{"formula": "Y2ZrO5", "sg": "C2/c", "case": "N substituting for O (site 3 of 3), 1 in 20", "xc": "TPSS", "net spin magnetisation per cell [μB]": 1, "largest single-site spin moment (m_max) [μB]": 0.527}
{"formula": "triclinic Ti5Ca3SbO12", "sg": "P1", "case": "widely separated impurity pair", "xc": "r2SCAN+D3(BJ)-ATM", "remark": "doubtful: it includes the strain energy of another functional's geometry", "pair association energy (negative favors association) [eV]": -0.744}
{"formula": "(110) tetragonal Ga2RhSc3 surface", "sg": "P4/mmm", "case": "7.0-Å-thick slab", "xc": "r²SCAN", "⟨d_NN⟩ [Å]": 2.801, "film thickness measured between the outermost atomic centers [Å]": 4.930, "closest atom–atom distance [Å]": 2.611}
{"formula": "trigonal SnSi3O8", "sg": "P3m1", "xc": "r²SCAN", "average electron effective mass [m₀]": 0.79}
{"formula": "GeHfO3", "sg": "R3m", "case": "(11-20) surface, 8.6 Å film", "xc": "EV93", "theoretical electronic band gap [eV]": 2.97}
{"formula": "triclinic MnLiPO5", "sg": "P-1", "case": "N_P, 1 of 4 replaced", "xc": "optPBE-vdW", "net spin magnetisation per cell [μB]": 0.000, "largest single-site spin moment (m_max) [μB]": 2.430}
{"formula": "Ga3PAsSb", "sg": "P21", "case": "Te substituting for Sb, 1 in 8", "xc": "AM05", "remark": "doubtful: it includes the strain energy of another functional's geometry", "substitution energy E_sub [eV]": 0.15}
{"formula": "α-Nb3Br8", "case": "isolated sheet, 1 ML", "xc": "r2SCAN+D3(BJ)-ATM", "cleaving energy [J m⁻²]": 0.23}
{"formula": "(001) tetragonal PdRb2H2 surface", "sg": "I4/mmm", "case": "6.3-Å-thick slab", "xc": "GGA-PBEsol", "specific surface energy [J m⁻²]": 0.09}
{"formula": "(0001) hexagonal Mn3Ge surface", "sg": "P63/mmc", "case": "8.2-Å-thick slab", "xc": "GGA-PBEsol", "remark": "doubtful", "magnetic moment [μ_B/atom]": 1.24}
{"formula": "monoclinic PdPt3Te8", "sg": "C2/m", "case": "neutral Vac_Te (site 2 of 3), calculated in a cell of 36 atoms", "xc": "r²SCAN", "average outward displacement of the defect's nearest neighbors [Å]": 0.093, "maximum host-atom displacement [Å]": 0.156}
{"formula": "trigonal Al3Fe8Sc", "sg": "P3m1", "case": "Ga_Al (next to 4 Al and 12 Fe), 1 of 9 replaced", "xc": "r2SCAN+rVV10", "DOS near E_F (about ±0.4 eV) [states/eV per atom]": 0.664, "spin polarization around the Fermi energy [%]": -29.94, "net spin magnetisation per cell [μB]": 54.29, "largest single-site spin moment (m_max) [μB]": 2.548}
{"formula": "trigonal In6N2P3As", "sg": "P3m1", "case": "C_N (site 2 of 2), 1 of 8 replaced", "xc": "HSE06", "remark": "doubtful", "net spin magnetisation per cell [μB]": 0.500, "largest single-site spin moment (m_max) [μB]": 0.056}
{"formula": "(110) tetragonal InLa3Mg2 surface", "sg": "P4/mmm", "case": "8.3-Å-thick slab", "xc": "HSE06", "remark": "doubtful: it includes the strain energy of another functional's geometry", "specific surface energy [J m⁻²]": 0.81}
{"formula": "Co5Cu2", "sg": "Immm", "case": "(100) surface, 4.9 Å film", "xc": "GGA-PBEsol", "work function φ [eV]": 4.55}
{"formula": "(11-20) trigonal TiHf3P4 surface", "sg": "P3m1", "case": "7.2-Å-thick slab", "xc": "HSE06", "work function φ [eV]": 4.06}
{"formula": "orthorhombic YAsTe", "sg": "Pnma", "case": "Bi_Te, 1 of 8 replaced", "xc": "LDA", "remark": "doubtful", "substitution energy E_sub [eV]": 1.70}
{"formula": "trigonal Al6CuNiPt2", "sg": "P3m1", "case": "Ge_Al (next to 3 Cu and 3 Pt), 1 of 24 replaced", "xc": "GGA-PBEsol", "substitution energy E_sub [eV]": 1.21}
{"formula": "orthorhombic MoNb5", "sg": "Cmmm", "xc": "OFR2", "theoretical electronic band gap [eV]": 0.00}
{"formula": "hexagonal PbCuY", "sg": "P63mc", "experimental value": "a = 4.559, c = 7.333 Å (X-ray powder diffraction)", "xc": "r²SCAN", "lattice constant a [Å]": 4.578, "c-axis lattice parameter [Å]": 7.404, "ρ [g/cc]": 8.887, "⟨d_NN⟩ [Å]": 2.805, "closest atom–atom distance [Å]": 2.742}
{"formula": "cubic BiNiAu", "sg": "F-43m", "case": "neutral Au_Bi, relative to the pure elements, supercell of 24 atoms", "xc": "GGA-PBEsol", "energy of formation [eV]": 1.03}
{"formula": "tetragonal KRb2TeH", "sg": "P4/mmm", "case": "neutral Vac_Te, calculated in a cell of 40 atoms", "xc": "r²SCAN", "average outward displacement of the defect's nearest neighbors [Å]": 0.068, "maximum host-atom displacement [Å]": 0.157}
{"formula": "trigonal Sn3In3Au4", "sg": "P3m1", "case": "Cu_Au (site 1 of 4), 1 of 12 replaced", "xc": "r2SCAN+SOC", "DOS near E_F (about ±0.4 eV) [states/eV per atom]": 0.343}
{"formula": "NaCuF3", "sg": "Pnma", "case": "(001) surface, 5.4 Å film", "xc": "r2SCAN+D4", "magnetic moment [μ_B/atom]": 0.20}
{"formula": "(100) orthorhombic MoZrGe surface", "sg": "Pnma", "case": "14.0-Å-thick slab", "xc": "r²SCAN", "DOS near E_F (about ±0.2 eV) [states/eV per atom]": 0.543}
{"formula": "(001) orthorhombic In2CuAu8 surface", "sg": "Immm", "case": "11.8-Å-thick slab", "xc": "HSE06", "remark": "doubtful: it includes the strain energy of another functional's geometry", "specific surface energy [J m⁻²]": 0.81}
{"formula": "(100) tetragonal Li2RbF3 surface", "sg": "I4/mmm", "case": "5.8-Å-thick slab", "xc": "WC", "electron affinity (EA) [eV]": 0.34}
{"formula": "monoclinic Pt2V2S3Se5", "sg": "Cm", "case": "Te_S (site 2 of 3), 1 of 6 replaced", "xc": "r2SCAN+rVV10", "theoretical ε(lowest unoccupied) − ε(highest occupied) [eV]": 0.140}
{"formula": "Cr2Co", "sg": "I4/mmm", "case": "(101) surface, 9.4 Å film", "xc": "GGA-PBEsol", "DOS near E_F (about ±0.2 eV) [states/eV per atom]": 1.276}
{"formula": "Zr2Cu2GeSiSb2", "sg": "P-4m2", "case": "neutral Cu-on-Si antisite, 32-atom cell", "xc": "r²SCAN", "average outward displacement of the defect's nearest neighbors [Å]": 0.012, "maximum host-atom displacement [Å]": 0.071}
{"formula": "(101) tetragonal Zn4AgSr5 surface", "sg": "P4/mmm", "case": "14.9-Å-thick slab", "xc": "HSE06", "remark": "doubtful: it includes the strain energy of another functional's geometry", "specific surface energy [J m⁻²]": 0.67}
{"formula": "tetragonal CoMnSe2", "sg": "P-4m2", "case": "isolated sheet, number of layers: 4", "xc": "rVV10", "remark": "doubtful", "⟨d_NN⟩ [Å]": 2.387, "thickness t measured between outermost atomic centres [Å]": 19.67, "mean interlayer distance [Å]": 5.578}